{"formula": "Au2CoFe", "sg": "P4/nmm, No. 129", "xc": "r²SCAN", "remark": "the magnetic order is undecided", "maximum local magnetic moment [μB]": 3.17, "μ_0M_s [T]": 0.97, "unsigned degree of spin polarisation at E_F [%]": 18, "magnetic energy difference ΔE = E_other − E_FM (lowest-energy other order) [meV per magnetic atom]": 0.0}
{"formula": "BiCo2Se5Y", "sg": "P1, No. 1", "xc": "r²SCAN+rVV10", "magnetic moment [μB per atom]": 0.0}
{"formula": "Ni3P4W", "sg": "P-1, No. 2", "xc": "r²SCAN+rVV10", "cell volume per atom [Å^3/atom]": 13}
{"formula": "Bi2O3", "sg": "I-43d, No. 220", "xc": "DD-r²SCANH with spin-orbit coupling", "bandgap difference (lowest direct − fundamental, DD-r2SCANH) [eV]": 0.00}
{"formula": "CuI6ORu2", "sg": "C2/m, No. 12", "xc": "r²SCAN+rVV10", "magnetic moment [μB per atom]": 0.0}
{"formula": "LaNbO3", "sg": "Pnma", "xc": "r²SCAN", "cell volume per atom [Å^3/atom]": 13}
{"formula": "NiFe2SiO6", "sg": "P21/c", "xc": "HSE06", "remark": "the magnetic order is undecided", "magnetic moment [μB per atom]": 0.2}
{"formula": "F8HfSi", "sg": "P2_1, No. 4", "xc": "r²SCAN+rVV10", "theoretical density [g/cm3]": 4.36, "E_compound − E_competing phases [meV per atom]": 49, "atomization energy per atom [eV/atom]": 5.57}
{"formula": "AuF4", "sg": "P2_1/c, No. 14", "xc": "r²SCAN+rVV10", "formation enthalpy [eV/atom]": -1.0}
{"formula": "F4Fe2O", "sg": "P2_1/c, No. 14", "xc": "r²SCAN+U", "magnetic moment [μB per atom]": 0.0}
{"formula": "CrIn2Te6", "sg": "P1, No. 1", "xc": "r²SCAN+rVV10", "cell volume per atom [Å^3/atom]": 32}
{"formula": "Ni2O5W", "sg": "P-1, No. 2", "xc": "r²SCAN+rVV10", "cell volume per atom [Å^3/atom]": 10}
{"formula": "Ba2HfNbTe6", "sg": "P2/m, No. 10", "xc": "r²SCAN", "formation enthalpy [eV/atom]": -1.2}
{"formula": "CsS2V", "sg": "I4_122, No. 98", "xc": "HSE06", "theoretical direct gap E_g^dir [eV]": 1.43}
{"formula": "MgMoN6W2", "sg": "R3m, No. 160", "xc": "PBEsol", "formation enthalpy [eV/atom]": -0.7}
{"formula": "Ga2N3Si", "sg": "Pmc2_1, No. 26", "xc": "r²SCAN", "theoretical VBM–CBM gap [eV]": 2.6}
{"formula": "Fe12O30PV5", "sg": "C2, No. 5", "xc": "r²SCAN+U", "cell volume per atom [Å^3/atom]": 12}
{"formula": "B6BiFeO18Sr6", "sg": "R-3, No. 148", "xc": "r²SCAN+U", "theoretical density [g/cm3]": 4.73, "E_compound − E_competing phases [meV per atom]": -12}
{"formula": "Hg3Pt", "sg": "P4/nmm, No. 129", "xc": "a Pourbaix diagram (r²SCAN, with tabulated energies of ions and oxides)", "fraction of non-O, non-H atoms dissolved or released as gas at pH 1 and 0.8 V [%]": 0.00, "volume of O-bearing solid corrosion products normalized to the volume of material consumed (pH 1, 0.8 V)": 0.0, "Pourbaix decomposition energy at pH 1 and 0.8 V [eV/atom]": 0.06}
{"formula": "CoReTi2", "sg": "Fm-3m, No. 225", "xc": "r²SCAN", "formation enthalpy [eV/atom]": -0.4}
{"formula": "K23Zr12ClO36", "sg": "P1", "xc": "HSE06", "theoretical density [g/cm3]": 3.31, "E_compound − E_competing phases [meV per atom]": 46}
{"formula": "MoFeGe", "sg": "F-43m", "xc": "r²SCAN+rVV10", "formation enthalpy [eV/atom]": -0.1}
{"formula": "MgTe4Tl2", "sg": "R-3m, No. 166", "xc": "optB86b-vdW", "formation enthalpy [eV/atom]": -0.2}
{"formula": "Sc2Mn5", "sg": "I4/mmm", "xc": "r²SCAN", "maximum local magnetic moment [μB]": 3.93, "μ_0M_s [T]": 0.00, "unsigned degree of spin polarisation at E_F [%]": 0.00, "magnetic energy difference ΔE = E_other − E_FM (lowest-energy other order) [meV per magnetic atom]": -128}